{"formula": "K14Co8O23", "sg": "C2/m", "xc": "r²SCAN+U", "formation energy [eV per atom]": -1.4}
{"formula": "KNaAu3In", "sg": "R3m", "xc": "r²SCAN", "formation energy [eV per atom]": -0.3}
{"formula": "Na5Ag2Cl7", "sg": "I4/mmm", "xc": "r²SCAN+rVV10", "formation energy [eV per atom]": -1.7}
{"formula": "CoTcF6", "sg": "R-3", "xc": "r²SCAN", "formation energy [eV per atom]": -2.4}
{"formula": "SrZnBi2", "sg": "I4/mmm", "xc": "r²SCAN", "formation energy [eV per atom]": -0.5}
{"formula": "AuBiSb", "sg": "C2", "xc": "r²SCAN", "formation energy [eV per atom]": 0.0}
{"formula": "VTcF6", "sg": "P312", "xc": "r²SCAN+U", "formation energy [eV per atom]": -2.6}
{"formula": "RbAu4Pb", "sg": "F-43m", "xc": "r²SCAN", "formation energy [eV per atom]": -0.1}
{"formula": "MnOs2B2", "sg": "P4/mbm", "xc": "r²SCAN", "formation energy [eV per atom]": -0.1}
{"formula": "Cr4O5", "sg": "I-4m2", "xc": "r²SCAN", "formation energy [eV per atom]": -2.1}
{"formula": "Cu2SnBr6", "sg": "Cm", "xc": "r²SCAN+rVV10", "formation energy [eV per atom]": -0.6}
{"formula": "Ca3Ni7B2", "sg": "R-3m", "xc": "r²SCAN", "formation energy [eV per atom]": -0.3}
{"formula": "CaIrBe", "sg": "Imma", "xc": "r²SCAN", "formation energy [eV per atom]": -0.3}
{"formula": "SrMnO2", "sg": "Pmmn", "xc": "r²SCAN+U", "formation energy [eV per atom]": -2.5}
{"formula": "NaTlGa2S4", "sg": "P4/mcc", "xc": "r²SCAN+rVV10", "formation energy [eV per atom]": -0.9}
{"formula": "LiMg2GaS4", "sg": "I-42m", "xc": "r²SCAN", "formation energy [eV per atom]": -1.4}
{"formula": "RbCuBr2Cl3", "sg": "C2/c", "xc": "r²SCAN+rVV10", "formation energy [eV per atom]": -1.0}
{"formula": "Cd3Mn2O5", "sg": "C2/m", "xc": "r²SCAN+U", "formation energy [eV per atom]": -1.6}
{"formula": "Rh4Pt4B", "sg": "I4/mmm", "xc": "PBE", "formation energy [eV per atom]": -0.1}
{"formula": "FeBrF2", "sg": "C222_1", "xc": "r²SCAN+U", "formation energy [eV per atom]": -1.9}
{"formula": "HgCl", "sg": "Pna2_1", "xc": "r²SCAN+rVV10", "formation energy [eV per atom]": -0.7, "measured": "Hg2Cl2 (I4/mmm): formation enthalpy = -265.2 kJ/mol (compiled standard thermodynamic table)"}
{"formula": "Rb2Mn3S4", "sg": "Cm", "xc": "r²SCAN", "formation energy [eV per atom]": -1.3}
{"formula": "BaPt4Ge4", "sg": "P42/nmc", "case": "no spin", "xc": "r²SCAN", "formation energy [eV per atom]": -0.6}
{"formula": "Li2FeS2", "sg": "P2/m", "xc": "PBE", "formation energy [eV per atom]": -0.9}
{"formula": "Re2Al", "sg": "I4/mmm", "xc": "r²SCAN", "formation energy [eV per atom]": -0.3}
{"formula": "Mn5AsTe8", "sg": "P3m1", "xc": "r²SCAN+rVV10", "formation energy [eV per atom]": -0.4}
{"formula": "EuCdSi", "sg": "P-6m2", "xc": "r²SCAN", "formation energy [eV per atom]": -0.4}
{"formula": "LaSeBr", "sg": "Pbca", "xc": "r²SCAN+rVV10", "formation energy [eV per atom]": -2.3}
{"formula": "Li3BAs2Se8", "sg": "P1", "xc": "r²SCAN", "formation energy [eV per atom]": -0.5}
{"formula": "CsNaGe2Cl6", "sg": "Fm-3m", "xc": "r²SCAN+rVV10", "formation energy [eV per atom]": -1.4}
{"formula": "Ti2B5", "sg": "C2/m", "xc": "PBE", "formation energy [eV per atom]": -0.9}
{"formula": "RbCrCl3", "sg": "Pm-3m", "xc": "PBE", "formation energy [eV per atom]": -1.4}